Volume: theory against experiment

### Nd2Te5 (Cmcm)
| source | value | notes |
|---|---|---|
| r2SCAN+rVV10 | 31.05 Å³/atom | calculated |
| r2SCAN+D4 | 31.26 Å³/atom | calculated |
| measured | 30.62 Å³/atom | diffraction |

### ZrB12 (Fm-3m)
| source | value | notes |
|---|---|---|
| revPBE+D3 | 7.55 Å³/atom | calculated |
| GGA-PBEsol | 7.681 Å³/atom | calculated |
| r2SCANh | 7.74 Å³/atom | calculated |
| PBEsol+D3(BJ)-ATM | 7.568 Å³/atom | calculated |
| PBE0 | 7.69 Å³/atom | calculated |
| HSE | 7.689 Å³/atom | calculated |
| r²SCAN | 7.77 Å³/atom | calculated |
| GGA-PBE | 7.79 Å³/atom | calculated |
| measured | 7.82 Å³/atom | 293 K, diffraction |
| measured | 7.81 Å³/atom | 140 K, diffraction |

### P2Se5 (P21/c)
| source | value | notes |
|---|---|---|
| r2SCAN-L | 28.76 Å³/atom | calculated |
| AM05 | 30.94 Å³/atom | calculated |
| vdW-DF2 | 30.81 Å³/atom | calculated |
| r²SCAN | 29.1 Å³/atom | calculated |
| GGA-PBE | 32.64 Å³/atom | calculated |
| HSE | 32.94 Å³/atom | calculated |
| SCAN | 28.36 Å³/atom | calculated |
| PBE0 | 32.9 Å³/atom | calculated |
| measured | 26.97 Å³/atom | 295 K, diffraction |

### Ti2O(PO4)2·2H2O (P-1)
| source | value | notes |
|---|---|---|
| r2SCAN+rVV10 | 10.69 Å³/atom | calculated |
| r²SCAN | 11.07 Å³/atom | calculated |
| measured | 10.96 Å³/atom | diffraction |

### CoAs3 (Im-3)
| source | value | notes |
|---|---|---|
| a learned potential, on a structure that the potential relaxed and DFT didn't, by a learned potential, on a structure that it relaxed and DFT didn't | 17.08 Å³/atom | calculated |
| measured | 17.20 Å³/atom | diffraction |
| measured | 17.26 Å³/atom | diffraction |

### Ba(ClO4)2 (Fddd)
| source | value | notes |
|---|---|---|
| r²SCAN | 13.94 Å³/atom | calculated |
| r2SCAN+rVV10 | 13.55 Å³/atom | calculated |
| measured | 13.84 Å³/atom | 298 K, diffraction |

### C22H18O6 (C2)
| source | value | notes |
|---|---|---|
| r2SCAN+rVV10 | 8.96 Å³/atom | calculated |
| measured | 9.53 Å³/atom | 110 K, diffraction |

### K2SbO2(PO4) (Pnma)
| source | value | notes |
|---|---|---|
| r²SCAN | 15.35 Å³/atom | calculated |
| r2SCAN+rVV10 | 14.99 Å³/atom | calculated |
| measured | 15.32 Å³/atom | diffraction |